Calculated properties

formula	space group	system	experiment	functional	theoretical smallest direct gap [eV]
AlTaO4	Cmmm	at 3 GPa	-	HSE06	3.424
1T-SnSe2	No. 164	+1.2% isotropic strain within the (0001) plane	unstrained SnSe2 (CdI2 type, P-3m1): smallest direct gap = 1.62 eV (single crystal, 300 K, forbidden direct transitions, optical absorption edge)	revPBE+D3(BJ)	0.539
SrPbHf2S6	No. 38	-	-	HSE06@PBE	1.932
chalcopyrite CuAlSe2	-	-1.5% isotropic strain within the (001) plane	unstrained CuAlSe2 (I-42d): band gap = 2.67 eV (295 K)	HSE06	2.353
wurtzite LiBr	-	-	LiBr (Fm-3m): band gap = 7.6 eV	PBE0@PBE	6.878
W3MoS2Se6	No. 156	uniaxial strain ε = -2.4% along [11-20]	-	optB88-vdW	1.353
SnGeSiSe6	No. 3	-0.8% isotropic strain within the (100) plane	-	PBEsol	0.333
hexagonal La2O3	P-3m1	-	La2O3 (C-form, Ia-3): optical gap = 5.6 eV (film, onset of strong absorption, UV absorption edge)	GW (G0W0@PBE)	5.905
HfSnO4	P4/mmm	-	-	r2SCAN	1.563
HfSe2	No. 137	-	HfSe2 (1T, P-3m1): smallest direct gap = 2.02 eV (reflectivity)	GLLB-SC	0.901
Mg2LaNbO6	No. 12	-	-	PBE	3.135
Cs2N2O3S3	Pm	-	-	RPBE	1.368